With HISS, we obtain for a neutral Te vacancy in Cd4S3Te (P-4m2) (32-atom cell) a calculated widest gap near the Fermi level of 1.800 eV and a calculated gap between filled and empty levels of 1.800 eV.

Calculations on a neutral Zr-on-Hf antisite in HfZrO4 (I41md) (24-atom cell) with HSE yield a calculated widest gap near the Fermi level of 5.881 eV and a calculated gap between filled and empty levels of 5.881 eV.

Calculations on monoclinic Al₃In₄P₅Sb₂ (No. 8) with evGW@r²SCAN yield a calculated widest gap near the Fermi level of 1.249 eV and a calculated gap between filled and empty levels of 1.249 eV.

With M06-2X, we obtain for tetragonal CaSrO₂ (No. 123) a calculated widest gap near the Fermi level of 7.726 eV and a calculated gap between filled and empty levels of 7.726 eV.

With GAM, we obtain for orthorhombic Al₃ScN₄ (No. 38) a calculated widest gap near the Fermi level of 3.145 eV and a calculated gap between filled and empty levels of 3.145 eV.

Calculations on a Zn_{Li} center (site 1 of 2) in orthorhombic Li₄RbCsAs₂ (No. 25) (1 in 16) with r²SCAN yield a calculated widest gap near the Fermi level of 0.907 eV and a calculated gap between filled and empty levels of 0.000 eV.

With HSE, we obtain for a Hfᵢ[0] center in tetragonal Pt₄Zr₂HfSb₄ (No. 121) (33-atom cell) a calculated widest gap near the Fermi level of 0.944 eV and a calculated gap between filled and empty levels of 0.000 eV.

With GGA-PBEsol, we obtain for a Ge_{O} center (site 3 of 3) in trigonal Ta₄Ba₅O₁₅ (No. 164) (1 in 15) (remark: doubtful: the moment doesn't fit the electron count, so bands are partly filled on this k-mesh) a calculated widest gap near the Fermi level of 0.840 eV and a calculated gap between filled and empty levels of 0.000 eV. When undoped Ta4Ba5O15 (hexagonal layered perovskite, P-3m1) is measured, the optical gap is 3.97 eV (powder, 298 K, UV-vis diffuse reflectance).

With DD-RSH-CAM, we obtain for a K_{In}[0] center (site 2 of 2) in monoclinic In₂KCsI₄ (No. 10) (32-atom cell) a calculated widest gap near the Fermi level of 3.842 eV and a calculated gap between filled and empty levels of 3.842 eV.

Calculations on a Cl_{Br}[0] center in tetragonal MnRb₂Cl₅Br (No. 107) (36-atom cell) with r²SCAN (remark: doubtful) yield a calculated widest gap near the Fermi level of 1.008 eV and a calculated gap between filled and empty levels of 1.008 eV.

With HISS, we obtain for a Sn_{Se} center in chalcopyrite GaAgSe₂ (1 in 16) a calculated widest gap near the Fermi level of 0.789 eV and a calculated gap between filled and empty levels of 0.789 eV. When undoped GaAgSe2 (I-42d) is measured, the band gap is 1.8 eV.

With TASK, we obtain for LaNiBi (F-43m) a calculated widest gap near the Fermi level of 0.617 eV and a calculated gap between filled and empty levels of 0.617 eV.

Calculations on a V_{Ge}[0] center (site 1 of 2) in monoclinic HfGe₂SiO₈ (No. 6) (48-atom cell) with HSE yield a calculated widest gap near the Fermi level of 2.212 eV, a calculated gap between filled and empty levels of 0.192 eV, a net spin moment of the cell of 4 μB and a largest spin moment on one atom of 0.722 μB.

With HSE, we obtain for a V_{Sc}[0] center in monoclinic Sc₂C₃N₆ (No. 12) (33-atom cell) a calculated widest gap near the Fermi level of 1.843 eV, a calculated gap between filled and empty levels of 0.300 eV, a net spin moment of the cell of 3 μB and a largest spin moment on one atom of 0.242 μB.

With r²SCAN, we obtain for a Ga_{Ge} center in double perovskite La₂MgGeO₆ (1 in 7) a calculated widest gap near the Fermi level of 4.909 eV and a calculated gap between filled and empty levels of 0.000 eV.

With rMS-RPBEl, we obtain for a S_{P} center (site 2 of 2) in tetragonal Ga₄P₃Sb (No. 121) (1 in 12) a calculated widest gap near the Fermi level of 1.117 eV and a calculated gap between filled and empty levels of 0.000 eV.

Calculations on PbFCl-type LaSF with HSE yield a calculated widest gap near the Fermi level of 2.365 eV and a calculated gap between filled and empty levels of 2.365 eV. As measured, it has an optical gap of 3.0 eV (tetragonal, PbFCl type, diffuse reflectance).

With r²SCAN+D3(BJ), we obtain for a neutral Ti vacancy (site 1 of 2) in HfTi4S10 (P-3m1) (45-atom cell) a calculated widest gap near the Fermi level of 0.340 eV and a calculated gap between filled and empty levels of 0.340 eV.

Calculations on a Se_{Ge} center in chalcopyrite-type ZnGeP₂ (6.25% Se) with GGA-PBEsol yield a calculated widest gap near the Fermi level of 0.669 eV and a calculated gap between filled and empty levels of 0.669 eV. Experimentally, undoped ZnGeP2 (I-42d) has a band gap of 2.2 eV.

Calculations on chalcopyrite ZnSiP₂ with HISS yield a calculated widest gap near the Fermi level of 2.294 eV and a calculated gap between filled and empty levels of 2.294 eV. As measured, it has a band gap of 2.1 eV (chalcopyrite, earlier experiments on single crystals).

Calculations on P substituting for N in CuNO3 (R-3c) (1 in 8) with HSEsol yield a calculated widest gap near the Fermi level of 1.344 eV and a calculated gap between filled and empty levels of 1.344 eV.

With WC, we obtain for a Ti_{In} center in triclinic AlInCu₂S₂Se₂ (No. 1) (1 in 4) (remark: doubtful) a calculated widest gap near the Fermi level of 0.650 eV.

With r²SCAN0, we obtain for an In_{Ga}[0] center (next to 3 As and 1 P) in monoclinic GaIn₂PAs₂ (No. 6) (24-atom cell) a calculated widest gap near the Fermi level of 1.622 eV and a calculated gap between filled and empty levels of 1.622 eV.

With OFR2, we obtain for a Sb_{P} center (next to 3 Al and 1 In) in trigonal AlIn₅P₂As₄ (No. 156) (1 in 8) a calculated widest gap near the Fermi level of 0.242 eV and a calculated gap between filled and empty levels of 0.242 eV.